First-principles data

In experiments on LiAl(PO4)(OH) (P-1), a = 5.18, b = 7.15, c = 5.04 Å (triclinic montebrasite, structure determination from earlier work, on the paper's own axes). montebrasite (LiAl(PO₄)(OH)) was studied in r²SCAN+rVV10, where its length of lattice vector a equals 5.015 Å, its b-axis length equals 5.178 Å, its cell length c equals 7.008 Å, its lattice angle α equals 106.55 °, its β angle equals 109.36 ° and its lattice angle γ equals 97.93 °.

rock-salt NbC [Fm3̄m, no. 225] was studied in rev-vdW-DF2, where its net magnetic moment μ equals 0.00 Bohr magnetons per atom.

As measured, Pt (Fm-3m) has a longitudinal speed of sound of 3.96 km/s (298 K), a transverse speed of sound of 1.67 km/s (polycrystal, 293 K) and a Debye temperature of 226 K (from elastic constants). Within PBEsol, cubic Pt [Fm3̄m, no. 225] is found to have a longitudinal wave velocity vl of 4.16 km/s, a transverse speed of sound of 1.71 km/s and a Debye temperature of 233 K.

Experimentally, LaPd3 (Pm-3m) has a volume of 18.85 Å³/atom (diffraction). L12 LaPd₃ [Pm3̄m, no. 221] was studied in AM05, where its volume per atom equals 17.8 Å3/atom.

Measurements on InP (F-43m) find a static permittivity of 12.56 (neither constant stress nor constant strain). Within r²SCAN+D4, zinc-blende InP [F4̄3m, no. 216] is found to have a total (electronic + ionic) dielectric constant of 12.5.

Experiment gives TlTaS3 (Pnma) a band gap of 0.78 eV (chain structure of edge-sharing double octahedra, powder, optical measurement). Within SCAN, orthorhombic TlTaS₃ [Pnma, no. 62] is found to have a theoretical bandgap of 0.78 eV.

Within r2SCAN, monoclinic Cs₃Nb₂AsSe₁₁ [Cc, no. 9] is found to have a formation energy per atom of -0.91 eV atom⁻¹.

As measured, CoSi2 (Fm-3m) has a formation enthalpy of -0.356 eV/atom (298 K). fluorite-type CoSi₂ was studied in revPBE, where its formation energy per atom equals -0.43 eV atom⁻¹.

rock-salt LaS [Fm3̄m, no. 225] was studied in PBE, where its TO(Γ) frequency equals 252 1/cm.

In the lab, Mg3Cd (P63/mmc) shows a = 6.26, c = 5.07 Å (D0_19, phase below 160 °C). Within HSE06, hexagonal Mg₃Cd [P6₃/mmc, no. 194] is found to have a length of lattice vector a of 6.285 Å and a cell length c of 5.120 Å.

Within BLYP, defect chalcopyrite CdIn₂Te₄ [I4̄, no. 82] is found to have a formation energy per atom of -0.46 eV atom⁻¹.

orthorhombic TmFeO₃ [Pnma, no. 62] was studied in r²SCANh (remark: 4f levels left out), where its theoretical Eg^dir equals 3.07 eV.

When K2WO4 (C2/m) is measured, the formation enthalpy is -1581.6 kJ/mol (monoclinic, 298 K). monoclinic K₂WO₄ [C2/m, no. 12] was studied in PBEsol, where its formation energy per atom equals -2.22 eV atom⁻¹.

As measured, ZrAg (P4/nmm) has a volume of 19.85 Å³/atom (diffraction). γ-CuTi-type ZrAg was studied in B3LYP, where its volume per atom equals 20.9 Å3/atom.

Experimentally, Cs2W3O9(TeO3) (P63) has a volume of 16.03 Å³/atom (296 K, diffraction). hexagonal Cs₂W₃O₉(TeO₃) [P6₃, no. 173] was studied in vdW-DF-cx, where its volume per atom equals 16.0 Å3/atom.

In the lab, MgTa2O6 (P42/mnm) shows a = 4.719, c = 9.2 Å (tri-rutile, powder, diffraction). Within HSEsol, MgTa2O6 [P42/mnm] is found to have a length of lattice vector a of 4.692 Å and a cell length c of 9.138 Å.

Measurements on Tl3VS4 (I-43m) find a band gap of 1.8 eV. Tl3VS4 [I-43m] (on the r2SCAN+rVV10 structure) was studied in G₀W₀@HSE06, where its theoretical bandgap equals 2.98 eV.

When Cs2AgVS4 (Fddd) is measured, a = 5.846, b = 13.943, c = 24.241 Å (on the paper's own axes). Within LDA, orthorhombic Cs₂AgVS₄ [Fddd, no. 70] is found to have a length of lattice vector a of 5.631 Å, a b-axis length of 13.669 Å and a cell length c of 23.246 Å.

In experiments on ZnS (F-43m), the band gap is 3.7 eV (zincblende, 300 K). Within HSEsol, zinc-blende ZnS [F-43m] is found to have a theoretical Eg^dir of 3.29 eV.

monoclinic K₂EuGeSe₅ [P2₁/c, no. 14] was studied in rev-vdW-DF2, where its length of lattice vector a equals 11.840 Å, its b-axis length equals 9.926 Å, its cell length c equals 8.779 Å and its β angle equals 89.66 °.

tetragonal TlGaTe₂ [I4/mcm, no. 140] was studied in r²SCAN+D3, where its theoretical Eg^dir equals 0.79 eV.

monoclinic Ba₂CuTeO₆ [C2/m, no. 12] was studied in r²SCAN+U, corrected for spin-orbit coupling, where its formation energy per atom equals -2.09 eV atom⁻¹.

Ba2In2Se5 [Pbca] was studied in optB86b-vdW, where its theoretical Eg^dir equals 1.33 eV.

TlAsS2 [P21/c] was studied in PBE+D3 (remark: D3 may have made this false), where its length of lattice vector a equals 6.209 Å, its b-axis length equals 11.404 Å, its cell length c equals 12.549 Å and its β angle equals 104.63 °.

Within revPBE, cubic Laves phase ZrV₂ is found to have a μ_spin(V) of 0.00 μ_B.

cubanite (CuFe₂S₃) was studied in r²SCAN+D3 (remark: D3 may have made this false), where its single-crystal elastic constant C33 equals 112 GPa, its single-crystal elastic constant C44 equals 25.6 GPa and its single-crystal elastic constant C66 equals 18.8 GPa.

NaAsS2 [P21/c] was studied in HSE06, where its length of lattice vector a equals 5.956 Å, its b-axis length equals 11.669 Å, its cell length c equals 5.593 Å and its β angle equals 89.40 °.

Cr3Ir [Pm-3n] was studied in r²SCAN0 (remark: in its own antiferromagnetic order), where its net magnetic moment μ equals 0.00 Bohr magnetons per atom.

As measured, TiO2 (P42/mnm) has a bulk modulus of 211.5 GPa (rutile, adiabatic). rutile TiO2 [P42/mnm] was studied in revTPSS, where its B0 equals 221 GPa.

Experimentally, NiS2 (Pa-3) has a band gap of 0.27 eV (vaesite, 300 K, approximate value). vaesite (NiS₂) was studied in B3LYP, where its theoretical bandgap equals 2.31 eV.

Within r2SCAN, monoclinic MnSiO₃ [P2₁/c, no. 14] (remark: in its own antiferromagnetic order) is found to have a net magnetic moment μ of 0.00 Bohr magnetons per atom.

As measured, LaSi (Pnma) has a formation enthalpy of -130 kJ/mol (298 K). Within PBE+D3, FeB-type LaSi is found to have a formation energy per atom of -0.78 eV atom⁻¹.